First-principles data

r2SCAN+rVV10, averaged at 300 K gives CuSi2AsP2 (No. 9) an average hole effective mass of 0.37 m_0.
r2SCAN+rVV10, averaged at 300 K predicts that HgIn2Se4 (Pc) has an average hole effective mass of 1.24 m_0.
r2SCAN+rVV10, averaged at 300 K predicts that MnKOBr2 (No. 127) has an average hole effective mass of 1.30 m_0.
a calculation of effective masses (r2SCAN on HSE06's structure, without spin-orbit coupling) predicts that MgSbAsO6 (No. 149) has an average hole effective mass of 4.67 m_0, an electron effective mass for density of states calculations of 0.36 m_0, an effective electron mass m_n* in the direction of lowest mass of 0.33 m_0, an electron effective mass in the heaviest direction of 0.44 m_0, a CB to CB+1 separation ΔE at the CBM k-point of 2.85 eV and a m*_DOS,h of 12.64 m_0.
r2SCAN+rVV10, averaged at 300 K gives Sn2MgCaSr2 (No. 115) an average hole effective mass of 0.40 m_0.
r2SCAN+rVV10, averaged at 300 K predicts that GaYS2 (No. 166) has an average hole effective mass of 0.28 m_0.
r2SCAN+D4, averaged at 300 K predicts that WS2 (No. 187) has an average hole effective mass of 0.89 m_0. Measurements on WS2 (single layer, P63/mmc) find a hole mass of 0.39 m_e (monolayer, film, 300 K, parabolic fit of ARPES bands).
r2SCAN+D4, averaged at 300 K gives Nb3LiI8 (No. 156) an average hole effective mass of 2.72 m_0.